tetragonal ZrO<sub>2</sub> (P4<sub>2</sub>/nmc, #137) was studied in PBEsol (remark: doubtful: two programs disagree under PBEsol; without LO-TO splitting), where its maximum zone-center phonon frequency (no LO-TO splitting) equals 640 cm^-1. In experiments on it, the highest zone-centre phonon is 648 cm⁻¹ (tetragonal, powder, Raman spectroscopy).